formula	symmetry	system	functional	remark	calculated band gap [eV]	measured
brookite TiO2	Pbca, orthorhombic	-	PBE	-	2.32	band gap = 3.0 eV (brookite)
monoclinic In2PAs	Cm, monoclinic	-	PBE	doubtful: the gap is so narrow that the bands may be crossed or inverted	0.14	-
trigonal Hf2VN3	P-3m1, trigonal	-	LDA	-	0.00	-
Ge4SSe3	Pm	+3.6% uniaxial strain along [100]	GW (G₀W₀@PBEsol)	-	1.38	GeS0.25Se0.75 (alloy, Pnma): band gap = 1.27 eV (nanostructure, diffuse reflectance)
orthorhombic Na3Cu3NAs	Pmmm, orthorhombic	on the lattice of Ag3Cu3NAs	PBE	-	0.00	-
trigonal TiSn2S4Se2	P3m1, trigonal	+4.5% shear strain between [1-100] and [0001]	HSE03	-	0.68	-
hexagonal Zn3S2Se	P63mc, hexagonal	-	PBEsol	-	1.56	-
orthorhombic Ta2S5	Pbam, orthorhombic	at 3 GPa	HSE06	-	1.07	-
cubic V6AuSi	Pm-3, cubic	-	PBE	-	0.00	-
orthorhombic Ta3NbO10	Pmm2, orthorhombic	+1.5% uniaxial strain along [001]	PBEsol	-	1.69	-
monoclinic SnSi4	Cm, monoclinic	-	GLLB-SC	doubtful: the k-points may have missed a band edge, or a crossing of bands	0.61	-
wurtzite CdSe	-	-	PBE	-	0.53	band gap = 1.8 eV (0 K)
trigonal W2Sn2S6TeSe	P3m1, trigonal	-	rVV10	-	0.00	-
cubic Fe	Im-3m, cubic	+1.6% biaxial strain in the (001) plane	r2SCAN	-	0.00	unstrained Fe (Im-3m): band gap = 0 eV (a metal, no gap)
KBiZr2O6	P4/mmm	-	PBE	-	2.07	-
trigonal Mo2SeTe3	P3m1, trigonal	-	GW (G₀W₀@PBEsol)	-	0.71	-
orthorhombic SnWO5	Pmn21, orthorhombic	-	PBE0@PBE	-	3.29	-
tetragonal PdAuAg6	P4/mmm, tetragonal	-1.6% biaxial strain in the (001) plane	WC	-	0.00	-
pyrochlore Y2Hf2O7	-	-	HSE06	-	4.67	-
orthorhombic Ga2AlN3	Immm, orthorhombic	-0.5% uniaxial strain along [001]	PBEsol	-	1.30	Ga2AlN3 (alloy, P63mc): band gap = 4.09 eV (film, photoluminescence peak)
YScGaN3	P3m1	-1% biaxial strain in the (0001) plane	PBEsol	-	0.75	-
SnSiGe2	Cm	+1% uniaxial strain along [100]	r2SCAN	-	0.37	-
rhombohedral MgZnO2	R-3m, rhombohedral	-	PBEsol	-	2.23	Mg0.5Zn0.5O (alloy): band gap = 4.5 eV (film)
tetragonal YSi2NbO8	I-4, tetragonal	-	GW (G₀W₀@PBE)	-	4.47	-